Computed values

PBE predicts that the point defect S_{Sb} (next to 2 Al, 1 Ga and 1 In) in InGaAl2As2Sb2 in Pm (with 25% sulfur and +1.2% equibiaxial strain parallel to (001) in the ordered crystal's frame) has a length of lattice vector a of 7.404 angstrom, a lattice parameter b of 4.358 angstrom, a c of 7.550 angstrom, an average distance from the impurity site to the 4 nearest atoms of 2.621 angstrom and a change in cell volume per atom of -0.745 %. r2SCAN gives Ga$_{2}$AlP$_{3}$ in Cm, #8 a length of lattice vector a of 6.685 angstrom, a lattice parameter b of 11.58 angstrom and a c of 3.862 angstrom. PBEsol gives NaAg$_{2}$Br$_{2}$I in P3m1, #156 a length of lattice vector a of 4.210 angstrom and a c of 9.976 angstrom. PBEsol gives LaAlO$_{3}$ in Cmcm, #63 a length of lattice vector a of 12.19 angstrom, a lattice parameter b of 7.029 angstrom and a c of 10.17 angstrom. PBE gives Cd$_{2}$Zn$_{2}$SeTe$_{3}$ in R3m, #160 a length of lattice vector a of 4.447 angstrom, a c of 43.72 angstrom, a mass density of 5.438 g/cm³, an average nearest-neighbor distance ⟨d$_{NN}$⟩ of 2.681 angstrom and a separation of the closest pair of atoms of 2.670 angstrom. PBEsol gives AlSc2InN4 in I4/mmm a length of lattice vector a of 4.429 angstrom and a c of 8.865 angstrom. PBEsol gives an As atom occupying a Si lattice site (site 7 of 7) in Sn$_{3}$Si$_{7}$ in R3m, #160 (As doping level: 14.3%) a length of lattice vector a of 4.158 angstrom, a c of 48.73 angstrom, an average distance from the impurity site to the 4 nearest atoms of 2.435 angstrom and a change in cell volume per atom of 1.315 %. Experimentally, Sc7Cl10 (C2/m) has a = 18.62, b = 3.537, c = 12.25 Å (single crystal, single-crystal X-ray diffraction, on the paper's own axes). PBEsol predicts that Sc$_{7}$Cl$_{10}$ in C2/m, #12 has a length of lattice vector a of 18.78 angstrom, a lattice parameter b of 3.496 angstrom and a c of 12.20 angstrom. PBEsol gives Hf$_{2}$ZrC$_{3}$ in P-3m1, #164 a length of lattice vector a of 3.272 angstrom, a c of 8.014 angstrom, a mass density of 10.82 g/cm³, an average nearest-neighbor distance ⟨d$_{NN}$⟩ of 2.309 angstrom and a separation of the closest pair of atoms of 2.305 angstrom. PBE predicts that an Ag atom occupying a Zn lattice site in BeZnO$_{2}$ in I-42d, #122 (1-in-10 replacement) has a length of lattice vector a of 4.345 angstrom, a c of 7.958 angstrom, an average distance from the impurity site to the 4 nearest atoms of 2.175 angstrom and a change in cell volume per atom of 1.370 %. PBEsol predicts that a N atom occupying an O lattice site (site 5 of 5) in matteuccite (NaH$_{3}$SO$_{5}$) (N doping level: 5%) has a length of lattice vector a of 7.771 angstrom, a lattice parameter b of 7.876 angstrom, a c of 7.854 angstrom, an average distance from the impurity site to the 2 nearest atoms of 1.047 angstrom and a change in cell volume per atom of 0.529 %. PBE predicts that CaMgH$_{4}$ in P2$_{1}$/m, #11 has a length of lattice vector a of 5.863 angstrom, a lattice parameter b of 3.652 angstrom and a c of 6.110 angstrom. PBE predicts that Zn substituting for Li in ScLiSn in F-43m (1 in 8) has a length of lattice vector a of 6.331 angstrom, an average distance from the impurity site to the 8 nearest atoms of 2.775 angstrom and a change in cell volume per atom of 0.138 %. PBE predicts that a Mn atom occupying a Cu lattice site (site 2 of 2) in Cu$_{2}$GaAlSe$_{4}$ in I-4, #82 (1-in-8 replacement) has a length of lattice vector a of 5.683 angstrom, a c of 11.27 angstrom, an average distance from the impurity site to the 4 nearest atoms of 2.511 angstrom and a change in cell volume per atom of 1.678 %. rev-vdW-DF2 predicts that a Si atom occupying a B lattice site (site 2 of 2) in BN in P-6m2, #187 (1-in-18 replacement) has a length of lattice vector a of 2.526 angstrom, a c of 6.342 angstrom, an average distance from the impurity site to the 3 nearest atoms of 1.677 angstrom and a change in cell volume per atom of -0.899 %. PBE gives a N atom occupying an O lattice site (site 1 of 8) in SiO$_{2}$ in P1, #1 (1-in-16 replacement) a length of lattice vector a of 4.987 angstrom, a lattice parameter b of 7.155 angstrom, a c of 7.196 angstrom, an average distance from the impurity site to the 2 nearest atoms of 1.734 angstrom and a change in cell volume per atom of 0.752 %. r2SCAN predicts that a Pb atom occupying a Mo lattice site (next to 4 Mo and 4 Ta) in TaMo$_{5}$ in Cmmm, #65 (Pb doping level: 20%) has a length of lattice vector a of 4.566 angstrom, a c of 3.354 angstrom, an average distance from the impurity site to the 8 nearest atoms of 2.866 angstrom and a change in cell volume per atom of 7.247 %. PBE+D3(BJ) gives an As atom occupying a Se lattice site (site 2 of 5) in Mo$_{4}$S$_{3}$Se$_{5}$ in Pm, #6 (As doping level: 10%) a length of lattice vector a of 5.600 angstrom, a lattice parameter b of 3.236 angstrom, a c of 12.31 angstrom, an average distance from the impurity site to the 3 nearest atoms of 2.532 angstrom and a change in cell volume per atom of -1.368 %. r2SCAN gives a B atom occupying a N lattice site in Hf$_{4}$CN$_{2}$ in I4/mmm, #139 (1-in-10 replacement) a length of lattice vector a of 4.553 angstrom, a c of 9.263 angstrom, an average distance from the impurity site to the 6 nearest atoms of 2.319 angstrom and a change in cell volume per atom of 1.174 %. r2SCAN gives Zr$_{2}$Ta$_{5}$C$_{7}$ in C2/m, #12 a length of lattice vector a of 5.540 angstrom, a lattice parameter b of 3.198 angstrom and a c of 18.42 angstrom. LDA predicts that TiCoNiSi6 in I4mm has a length of lattice vector a of 3.602 angstrom, a c of 18.84 angstrom, a mass density of 4.537 g/cm³, an average nearest-neighbor distance ⟨d$_{NN}$⟩ of 2.318 angstrom and a separation of the closest pair of atoms of 2.239 angstrom. PBEsol predicts that NaLiNb$_{2}$O$_{6}$ in R3, #146 has a length of lattice vector a of 5.336 angstrom and a c of 13.80 angstrom. Measurements on Fe3GaN (Pm-3m) find a = 3.797 Å (powder, X-ray diffraction). PBE gives Fe3GaN in Pm-3m (remark: doubtful) a length of lattice vector a of 3.719 angstrom, a mass density of 8.111 g/cm³, an average nearest-neighbor distance ⟨d$_{NN}$⟩ of 2.014 angstrom and a mean bond length at the Fe site for 2-fold coordination of 1.860 angstrom. PBE predicts that HfTaPd$_{2}$Si$_{4}$ in Pm, #6 (biaxially strained by -1% in the ordered crystal's own (100) plane) has a length of lattice vector a of 4.948 angstrom, a lattice parameter b of 3.578 angstrom and a c of 7.188 angstrom.